Simulation summary

## Pb4Se2STe (Pm)
GGA-PBEsol results
calculated smallest direct gap: 0.906 eV

## β-Be3N2
RS-DDH results
calculated smallest direct gap: 6.740 eV
expt.: Be3N2 (Ia-3): band gap = 3.8 eV (film, ellipsometry)

## ordered InP0.2As0.8 (I-4m2), biaxial ε∥ = -1.2%, (001) plane
SOGGA11 results
remark: doubtful: the gap is so narrow that the bands may be crossed or inverted
calculated smallest direct gap: 0.045 eV

## GaAl3N2P2 (Pm), +1.5% [001] uniaxial strain
HSE06 results
calculated smallest direct gap: 1.558 eV

## rutile SnO2, strained +1.5% in shear between [100] and [001]
TASK results
calculated smallest direct gap: 2.599 eV
expt.: SnO2 (P42/mnm): band gap = 3.6 eV (n-type)

## ZrPtGe (F-43m), -1.5% biaxial strain in the (001) plane
GGA-PBEsol results
calculated smallest direct gap: 1.816 eV

## half-Heusler ScPdSb (F-43m), +1% biaxial strain in the (001) plane
HSE12 results
calculated smallest direct gap: 1.522 eV

## K2InLiTeSe (I212121)
r2SCAN+D4 results
calculated smallest direct gap: 0.618 eV

## ordered Ga0.6Al0.4N (I-4m2)
HSE06 results
calculated smallest direct gap: 3.804 eV
expt.: Ga0.6Al0.4N (alloy, wurtzite, P63mc): band gap = 4.22 eV (film, 295 K, optical transmission)

## CsRbCaF4 (I4mm)
r2SCANh results
calculated smallest direct gap: 7.881 eV

## Rb2AgRhH6 (P-3m1), biaxial ε∥ = -3%, (0001) plane
HSE12s results
calculated smallest direct gap: 3.473 eV

## Ga3AlPN3 (Pm), +0.8% [100] uniaxial strain
HSE06 results
calculated smallest direct gap: 0.694 eV
energy relative to the unstrained cell: 0.767 meV/atom
uniaxial stress, positive in tension: 2.355 GPa